At the LDA level, a nanosheet of Ge$_2$Bi$_2$S$_5$ (at the lattice parameters of Ge$_2$Bi$_2$Se$_5$) shows a hole effective mass m$_h$* harmonically averaged over directions of 0.707 m₀.

At the GFN1-xTB (tight binding) level, r-BN (#160) (sheared by +3% between the [1$\bar{1}$00] and [11$\bar{2}$0] axes) (remark: doubtful) shows a hole effective mass m$_h$* harmonically averaged over directions of 1.293 m₀.

According to mBJ, CaSn2O5 (C2/c) has a hole effective mass m$_h$* harmonically averaged over directions of 2.586 m₀.

At the rVV10 level, C5Cl2BrI2N (P21/c) shows a hole effective mass m$_h$* harmonically averaged over directions of 1.800 m₀, an arithmetic mean of the Voigt and Reuss shear moduli of 5.20 GPa, a Young's modulus (Voigt–Reuss–Hill average) of 13.94 GPa and a Poisson's ratio ν$_H$ in the Hill approximation of 0.339.

At the r²SCAN+rVV10+SOC level, Ge4SSe2Te (R3m) (remark: doubtful: the gap is so narrow that the bands may be inverted) shows a hole effective mass m$_h$* harmonically averaged over directions of 0.306 m₀.

According to LDA, C$_3$IN (#11) (at 3 GPa) (remark: doubtful) has a hole effective mass m$_h$* harmonically averaged over directions of 3.105 m₀.

According to PBEsol, Mg$_4$Hg$_3$S$_6$Se (#160) has a hole effective mass m$_h$* harmonically averaged over directions of 0.267 m₀.

At the PBEsol level, Sr5SSe4 (Immm) shows a hole effective mass m$_h$* harmonically averaged over directions of 0.420 m₀.

According to BLYP+D3, C10H12O8 (P-1) (remark: doubtful) has a hole effective mass m$_h$* harmonically averaged over directions of 5.804 m₀.

According to TASK, C$_4$H$_4$N$_8$ (#14) (remark: doubtful) has a hole effective mass m$_h$* harmonically averaged over directions of 3.384 m₀.

At the PBEsol level, KBa2O6Br (R-3) (on the lattice of KBa2O6I) (remark: doubtful: two programs disagree under PBEsol) shows a hole effective mass m$_h$* harmonically averaged over directions of 2.876 m₀.

According to PBEsol, Ba$_4$TaNbO$_9$ (#158) has a hole effective mass m$_h$* harmonically averaged over directions of 2.892 m₀.

At the mTASK level, Ag$_3$CuS$_2$ (#88) (remark: doubtful) shows a hole effective mass m$_h$* harmonically averaged over directions of 0.762 m₀.

According to LAK, KNaCdSnS$_4$ (#82) (sheared by +1.5% between the [100] and [001] axes) has a hole effective mass m$_h$* harmonically averaged over directions of 0.999 m₀.

At the r2SCAN level, Al4ZrGeS10 (Amm2) shows a hole effective mass m$_h$* harmonically averaged over directions of 0.559 m₀.

According to MS0, CaPS$_3$ (#148) has a hole effective mass m$_h$* harmonically averaged over directions of 1.636 m₀.

According to rev-vdW-DF2, AgC$_4$N$_3$ (#46) (remark: doubtful) has a hole effective mass m$_h$* harmonically averaged over directions of 2.675 m₀.

At the HSE06+D3 level, LaSeCl (#59) (at the lattice parameters of YSeCl) (remark: doubtful) shows a hole effective mass m$_h$* harmonically averaged over directions of 0.485 m₀.

According to r²SCAN+SOC, Ca2TeF2 (P-3m1) (-1.5% biaxial strain in the (11-20) plane) (remark: doubtful) has a hole effective mass m$_h$* harmonically averaged over directions of 0.592 m₀.

According to r²SCAN+D3(BJ), C$_{10}$H$_4$N$_4$S$_4$ (#14) (at 6 GPa) (remark: doubtful) has a hole effective mass m$_h$* harmonically averaged over directions of 0.731 m₀.

At the PBEsol level, BaSrBi$_4$O$_{12}$ (#12) (+1.6% biaxial (001) strain at constant perpendicular cell length) shows a hole effective mass m$_h$* harmonically averaged over directions of 4.041 m₀, a strain energy of 3.818 meV per atom and an average in-plane stress (σ$_{xx}$ + σ$_{yy}$)/2 (tensile > 0) of 2.571 GPa.

At the TASK level, SrSbO$_3$ (#12) (remark: doubtful) shows a hole effective mass m$_h$* harmonically averaged over directions of 0.817 m₀.

According to LAK, Bi2O2Se (I4/mmm) (+1.5% uniaxial strain along [100]) has a hole effective mass m$_h$* harmonically averaged over directions of 0.563 m₀, a strain energy of 1.588 meV per atom and a stress along the uniaxial loading direction (positive for tension) of 1.822 GPa. Measurements on unstrained Bi2O2Se (I4/mmm) find a hole mass of 0.3 m_e (single crystal, transverse, ARPES).

At the EV93 level, SrBi2SnO6 (R3) (-2.4% biaxial strain in the (10-10) plane) (remark: doubtful) shows a hole effective mass m$_h$* harmonically averaged over directions of 2.232 m₀.

At the r2SCAN level, Pb$_4$CdTe$_5$ (#71) (remark: doubtful) shows a hole effective mass m$_h$* harmonically averaged over directions of 0.291 m₀.

According to HSE06, CsHgTlCl$_6$ (#149) (+3% [11$\bar{2}$0] uniaxial strain) (remark: doubtful) has a hole effective mass m$_h$* harmonically averaged over directions of 7.635 m₀.

At the r2SCAN level, HfAl$_2$F$_8$ (#12) (biaxial ε$_∥$ = -1%, (010) plane) shows a hole effective mass m$_h$* harmonically averaged over directions of 2.243 m₀, a strain energy of 2.096 meV per atom and an average in-plane stress (σ$_{xx}$ + σ$_{yy}$)/2 (tensile > 0) of -1.971 GPa.

According to GLLB-SC, corundum-type In$_2$S$_3$ (sheared by +3.6% between the [11$\bar{2}$0] and [1$\bar{1}$00] axes) (remark: doubtful) has a hole effective mass m$_h$* harmonically averaged over directions of 0.719 m₀.

At the PBEsol level, scheelite-type KTcO$_4$ (#88) (biaxial ε$_∥$ = +1.6%, (001) plane) (remark: doubtful) shows a hole effective mass m$_h$* harmonically averaged over directions of 5.396 m₀.

At the LDA level, Cs$_2$YScTe$_4$ (#164) shows a hole effective mass m$_h$* harmonically averaged over directions of 0.376 m₀.

At the vdW-DF-cx level, ZrTeS$_4$ (#10) (remark: doubtful) shows a hole effective mass m$_h$* harmonically averaged over directions of 0.281 m₀.

At the PBEsol level, InAl$_2$Sb$_3$ (#44) (sheared by +2.25% between the [010] and [100] axes) shows a hole effective mass m$_h$* harmonically averaged over directions of 0.120 m₀, a strain energy of 0.870 meV per atom and a shear stress τ of 0.400 GPa.